| Compound | Space group | Case | Method | Remark | Result | experiment |
|---|---|---|---|---|---|---|
| Ba2HgAsBi | Cmc21 | - | MACE-MPA-0 (machine-learned potential) | - | G_VRH 14.02 GPa; Hill Young's modulus EH 35.80 GPa; Poisson's ratio from the Hill-averaged bulk and shear moduli 0.277; longitudinal wave speed cL in a polycrystal 2.587 km s⁻¹; transverse sound velocity vt of the polycrystalline aggregate 1.438 km s⁻¹; Debye temperature from elastic constants 142.8 K | - |
| ordered Hg0.5Zn0.5Se | P-4m2 | Pm configuration, 67% heteroatomic pairs | MS0 | doubtful: it includes the strain energy of another functional's geometry | energy relative to the R3m ordering -13.46 meV per atom | - |
| IrPdGe | P4/nmm | - | r2SCAN | - | N(E) within ~0.2 eV of EF 0.624 states/eV per atom | - |
| Cs2LiNF6 | Fm-3m | under 3 GPa | WC | - | cell volume per atom 14 Å^3/atom | - |
| Y2TaNbO8 | Pnc2 | under 12 GPa | TPSS | doubtful | effective mass of electrons 1.09 m0 | - |
| BaAlBr6 | Fm-3m | - | LDA | - | N(E) within ~0.2 eV of EF 1.163 states/eV per atom | - |
| rock salt GaTe | - | uniaxially strained by +1.5% along [001] | OFR2 | - | cell volume per atom 24 Å^3/atom | unstrained GaTe (C2/m): volume 29.94 Å³/atom (diffraction) |
| Ba3SrTa2O9 | P63/m | biaxial ε∥ = +2.4%, (0001) plane | HSE06 | - | cell volume per atom 17 Å^3/atom | unstrained Ba3SrTa2O9 (P63/m): volume 16.35 Å³/atom (diffraction) |